Simulation summary

Compound  Symmetry  Case  Functional  Remark  Result  lab value
Nb₂PbC (niobium lead carbide)  No. 194  -  PET-OMat-S (machine-learned potential)  -  average volume per atom 16.7 Å³ per atom  -
AuCu₄Pd intermetallic  No. 216  -  r²SCAN  -  D(E) averaged from about 0.2 eV below to about 0.2 eV above E_F 0.415 states/eV per atom  -
BaRh2Ga  R-3m  -  HSE  without LO-TO splitting  highest optical phonon frequency at Γ 222 1/cm  -
B2 InRh  -  ε_biax = -0.8% in the (110) plane  GGA-PBEsol  without LO-TO splitting  highest optical phonon frequency at Γ 191 1/cm  -
dilithium peroxide (LiO)  No. 136  uniaxially strained by +1.6% along [100]  PET-OMat-S (machine-learned potential)  -  average volume per atom 9.9 Å³ per atom  unstrained LiO (P63/mmc): volume 8.37 Å³/atom (diffraction)
θ-CuAl₂  No. 140  -  optB86b-vdW  -  average volume per atom 14.7 Å³ per atom  volume 14.96 Å³/atom (diffraction)
In2BC2  I4/mmm  -  optB86b-vdW  -  formation energy from the elements 0.76 eV atom⁻¹  -
VCu2  Cmcm  on the lattice of VAu2  HSE  doubtful: the cell isn't fully relaxed  net magnetization 0.03 μB/atom  -